Calculated properties

Crystal & Space group & Case & Method & Remark & Result & experiment \\
\hline
RhIrAl$_{2}$ & P4/mmm & - & WC & doubtful: it includes the strain energy of another functional's geometry & ΔE$_{f}$ -1.0 eV per atom & - \\
B1 niobium monocarbide & - & - & r2SCAN & - & bulk elastic modulus 313 GPa & bulk modulus 311 GPa (NaCl type) \\
Li$_{4}$CoZnIn$_{2}$ & R3m & - & PBE & - & D(E) averaged from about 0.2 eV below to about 0.2 eV above E$_{F}$ 0.448 states/eV per atom & - \\
ordered Ta$_{0.25}$Nb$_{0.75}$Co$_{3}$ & Pmm2 & -3.6% uniaxial strain along [010] & PBEsol & - & longest Ta bond length in the first coordination shell 2.581 Å; mean lateral strain ε$_{lat}$ 1.025 % & - \\
Al4PAs2Sb & R3m & - & PBEsol & - & ΔE$_{f}$ -0.3 eV per atom & - \\
RuNi3SiGe3 & Pm & - & MACE-MPA-0 (machine-learned potential) & - & ΔE$_{f}$ -0.4 eV per atom & - \\
Ga$_{2}$NAs & Cm & - & LDA & - & volume per atom 16 Å³/atom & - \\
TiNbNi$_{4}$ & F$\bar{4}$3m & - & PBEsol & doubtful & D(E) averaged from about 0.2 eV below to about 0.2 eV above E$_{F}$ 1.563 states/eV per atom & - \\
La$_{5}$NiPb$_{3}$ & P6$_{3}$/mcm & - & PBE & - & ΔE$_{f}$ -0.5 eV per atom & - \\
TaNbC & P3m1 & +2.4% uniaxial strain along [1-100] & PET-OMAD-S (machine-learned potential) & - & ΔE vs. the undeformed cell 6.430 meV atom⁻¹; uniaxial stress (+ tensile, − compressive) 6.192 GPa & - \\
NbW$_{2}$Mo$_{2}$ & Fmm2 & +1.5% biaxial strain in the (001) plane & MACE-MPA-0 (machine-learned potential) & - & volume per atom 17 Å³/atom & - \\
dimolybdenum nitride & P$\bar{3}$m1 & - & r2SCAN+rVV10 & - & D(E) averaged from about 0.2 eV below to about 0.2 eV above E$_{F}$ 0.714 states/eV per atom; ⟨v$_{F}$⟩ 4.593 10⁵ m/s & - \\
GaVC₂ & P6₃mc & - & PBE & - & bulk elastic modulus 160 GPa & - \\
tetragonal BaTiO3 & P4mm & +1% uniaxial strain along [001], other dimensions held & PET-OMAD-S (machine-learned potential) & - & ΔE vs. the undeformed cell 0.481 meV atom⁻¹; uniaxial stress (+ tensile, − compressive) 1.167 GPa & - \\
Ho$_{2}$Mn$_{6}$Fe$_{11}$ & R$\bar{3}$m & - & PBE & - & volume per atom 13 Å³/atom & - \\
alpha-CsCl & Pm-3m & - & PBE & without LO-TO splitting & top zone-centre optical mode 75 1/cm & CsCl (Pm-3m): highest zone-centre phonon 101 cm⁻¹ (film, far-infrared transmission) \\